Simulation summary

Compound  Symmetry  System  Functional  Remark  Result  measured
Rb₂SiF₆ (rubidium silicofluoride)  Fm3̄m, no. 225  -  vdW-DF  -  volume 17 Å^3/atom  -
PbZnTe₂  P4̄m2, no. 115  -  LDA  doubtful: the cell is unstable against strain in DFT  C11 50.86 GPa; C12 23.82 GPa; C13 37.64 GPa; C33 67.64 GPa; C44 -26.06 GPa  -
K₃Sb (tripotassium antimonide)  P6₃/mmc, no. 194  +1% (0001) biaxial strain  SevenNet-l3i5 (machine-learned potential)  without LO-TO splitting  maximum zone-center phonon frequency (no LO-TO splitting) 120 1/cm  -
Mg3Mn2In  Fd-3m  -  PBE  -  largest local spin magnetic moment μ_spin 3.450 Bohr magnetons  -
TiTaNbN₃  Imm2, no. 44  shear strain of +2.4% between the [010] and [100] directions  PBEsol  -  computed band gap E_g 0.0 eV  -
Sr₂RuTaO₆  P4/mmm, no. 123  uniaxial strain ε = +0.75% along [110]  LDA  -  density of states within about 0.2 eV of the Fermi energy 0.359 states/eV per atom; near-E_F spin polarization -12.36 %; largest local spin magnetic moment μ_spin 0.572 Bohr magnetons  -
Y₃TaO₇  Cmcm, no. 63  -2% (001) biaxial strain  PBE  -  volume 13 Å^3/atom  unstrained Y3TaO7 (C2221): volume = 13.17 Å³/atom (diffraction)
Y2Sc2AlN5  R3m  -  MACE-MPA-0 (machine-learned potential)  -  C44 118.9 GPa  -
MoSSe  P3̄m1, no. 164  -  r²SCAN+rVV10  -  volume 20 Å^3/atom  -
ordered Mg₀.₇₅Zn₀.₂₅O  C2/m, no. 12  under biaxial strain of -3.6% in the (001) plane, other dimensions fixed  PBEsol  -  strain energy 35.26 meV atom⁻¹; average of the two in-plane principal stresses (tension taken as positive) -17.79 GPa  -
MnFe₂Ni₅  C222, no. 21  -  LDA  doubtful: it includes the strain energy of another functional's geometry  E_f 0.0 eV per atom  -
SnGeSSe  -  sheet  SCAN  -  computed direct gap E_g,dir 1.444 eV  -
CdFeOS  R3m, no. 160  -  PBE+U  -  density of states within about 0.2 eV of the Fermi energy 0.081 states/eV per atom; near-E_F spin polarization 73.53 %; largest local spin magnetic moment μ_spin 3.512 Bohr magnetons  -
KScPb₂O₆  Amm2, no. 38  at p = 8 GPa  LAK  -  computed band gap E_g 0.3 eV  -
CoPt₃Ni₂  C2/m, no. 12  +0.75% (001) biaxial strain  PBEsol  -  net magnetic moment μ 0.7 μB per atom  -
GeSi11  P-4m2  +2.4% biaxial strain in the (001) plane  PBE  -  lattice constant a 3.976 Å; c-axis length 16.16 Å; calculated density 2.480 g cm⁻³; ⟨d_NN⟩ 2.398 Å; shortest Si–neighbor distance in the first coordination shell 2.393 Å; first-shell Si bond distance (max.) 2.430 Å  -
Y₂CrMnO₆  P6̄m2, no. 187  -1.2% (101̄0) biaxial strain  PBE  -  net magnetic moment μ 0.7 μB per atom  -
TaNbC2  P4/mmm  +1% biaxial strain in the (110) plane  r2SCAN  -  computed band gap E_g 0.0 eV  -
Ba₂ScNbO₆  P4/mmm, no. 123  uniaxial strain ε = +3% along [110]  r2SCAN  -  volume 14 Å^3/atom  -
ordered W₀.₅Mo₀.₅  Cmme, no. 67  +1.6% (001) biaxial strain  PBEsol  -  lowest q = 0 optical phonon frequency ν_opt (minus sign if imaginary) 106.5 1/cm  -
CsCl-type ScRu  -  under biaxial strain of +3% in the (111) plane, other dimensions fixed  PBEsol  -  ⟨d_NN⟩ 2.744 Å; shortest Sc–neighbor distance in the first coordination shell 2.744 Å; first-shell Sc bond distance (max.) 2.818 Å  -
LiH  Fm-3m  -  GW (G₀W₀@PBE)  -  computed direct gap E_g,dir 4.845 eV  -
CSiO₄  I4₁md, no. 109  uniaxial strain ε = +2.4% along [110]  mBJ  -  computed band gap E_g 6.6 eV  -
PbCdSSe  R3m  -1.5% biaxial strain in the (0001) plane  vdW-DF-C09  -  m_h* (harmonic average over directions) 0.464 mₑ; strain energy 3.499 meV atom⁻¹; average of the two in-plane principal stresses (tension taken as positive) -1.614 GPa  -